Simulation summary

Formula  Space group  Case  lab value  Theory  Remark  Result
orthorhombic BaO4Br2  Ccce  -  -  r²SCAN+D3(BJ)  -  lowest optical phonon at the zone centre (negative if imaginary) 55.28 cm⁻¹
trigonal ZnGa2SnO6  P-3m1  -  -  PET-MAD-S 1.6+D3(BJ) (machine-learned potential)  -  lowest optical phonon at the zone centre (negative if imaginary) 37.42 cm⁻¹; mean lattice thermal conductivity at 300 K 12.95 W/(m K); lattice thermal conductivity across the c axis at 300 K 18.68 W/(m K); lattice thermal conductivity along the c axis at 300 K 1.502 W/(m K); mean lattice thermal conductivity at 300 K with a single isotope of each element 13.38 W/(m K)
rhombohedral In3Ga2P3Sb2  R3m  +2% [1-100] uniaxial strain  -  DFT (PBEsol)  -  lowest optical phonon at the zone centre (negative if imaginary) 24.64 cm⁻¹
orthorhombic SnGe5  Imm2  under biaxial strain of +4.5% in the (010) plane  -  DFT-LDA  -  lowest optical phonon at the zone centre (negative if imaginary) 67.18 cm⁻¹
K2Li4BiSb  Pmm2  -2.25% uniaxial strain along [001]  -  hybrid DFT (HSE06)  -  lowest optical phonon at the zone centre (negative if imaginary) 62.91 cm⁻¹
orthorhombic Au4InSn3  Pmm2  same cell size and shape as Au4AgSn3  -  DFT (r2SCAN)  -  lowest optical phonon at the zone centre (negative if imaginary) 33.11 cm⁻¹
orthorhombic Tl2PdCl3Br  Amm2  +1.6% [001] uniaxial strain  -  DFT (PBEsol)  -  lowest optical phonon at the zone centre (negative if imaginary) 32.74 cm⁻¹; mean electronic relative permittivity 4.266; long-wavelength refractive index (mean over directions) 2.066
orthorhombic SnGe2  Imm2  -  -  DFT (PBEsol)  -  lowest optical phonon at the zone centre (negative if imaginary) 53.07 cm⁻¹
trigonal ScCu2GaO4  P-3m1  -  -  DFT (PBEsol)  -  lowest optical phonon at the zone centre (negative if imaginary) 42.94 cm⁻¹; mean electronic relative permittivity 6.064; mean lattice thermal conductivity at 300 K 14.23 W/(m K); lattice thermal conductivity across the c axis at 300 K 11.25 W/(m K); lattice thermal conductivity along the c axis at 300 K 20.21 W/(m K); mean lattice thermal conductivity at 300 K with a single isotope of each element 14.44 W/(m K)
monoclinic Ag2CO3  -  5 GPa  -  CAM-B3LYP  -  lowest optical phonon at the zone centre (negative if imaginary) 19.25 cm⁻¹
trigonal ZrSnSSe3  P3m1  2 GPa  -  PET-MAD-S 1.6+D3(BJ) (machine-learned potential)  -  lowest optical phonon at the zone centre (negative if imaginary) 31.37 cm⁻¹
chalcostibite CuSbS2  Pnma  6 GPa  CuSbS2 (Pnma) at ambient pressure: thermal conductivity = 1.5 W/(m K) (300 K)  DFT (PBEsol)  -  lowest optical phonon at the zone centre (negative if imaginary) 24.12 cm⁻¹; mean lattice thermal conductivity at 300 K 4.026 W/(m K); mean lattice thermal conductivity at 300 K with a single isotope of each element 4.046 W/(m K)
Sc2RuPd  P4/mmm  -  -  BEEF-vdW  -  lowest optical phonon at the zone centre (negative if imaginary) 122.8 cm⁻¹
Cr3Ge  Pm-3m  -  -  DFT (r2SCAN)  doubtful  lowest optical phonon at the zone centre (negative if imaginary) 57.80 cm⁻¹
orthorhombic Na3AlP2  Ibam  -  -  DFT (PBEsol)  -  lowest optical phonon at the zone centre (negative if imaginary) 65.02 cm⁻¹
tetragonal Pt5SiAs  P4/mmm  same cell size and shape as Ni5SiAs  -  DFT (PBEsol)  -  lowest optical phonon at the zone centre (negative if imaginary) 107.5 cm⁻¹
monoclinic SrZnAs  C2/m  -  -  DFT (PBEsol)  -  lowest optical phonon at the zone centre (negative if imaginary) 92.43 cm⁻¹
tetragonal NbFeNiSi2  I-4m2  same cell size and shape as ZrFeNiSi2  -  MACE-MPA-0 (machine-learned potential)  -  lowest optical phonon at the zone centre (negative if imaginary) 65.79 cm⁻¹
tetragonal ZnPd3  I4/mmm  -  -  hybrid DFT (HSE06)  -  lowest optical phonon at the zone centre (negative if imaginary) 127.9 cm⁻¹
monoclinic Zn8AgAu  P2/m  -  -  DFT (r2SCAN)  -  lowest optical phonon at the zone centre (negative if imaginary) 36.20 cm⁻¹
orthorhombic MoP2  Cmc21  -0.5% [100] uniaxial strain  -  DFT (PBEsol)  -  lowest optical phonon at the zone centre (negative if imaginary) 217.0 cm⁻¹
tetragonal Cd5S3Te2  I-4m2  -1.5% [001] uniaxial strain  -  DFT (r2SCAN)  -  lowest optical phonon at the zone centre (negative if imaginary) 28.42 cm⁻¹
tetragonal HgZn4S5  I-4m2  -  -  hybrid DFT (HSE06)  -  lowest optical phonon at the zone centre (negative if imaginary) 33.40 cm⁻¹
tetragonal HfTa3Ga4Sb4  I4mm  -  -  DFT (PBEsol)  -  lowest optical phonon at the zone centre (negative if imaginary) 76.02 cm⁻¹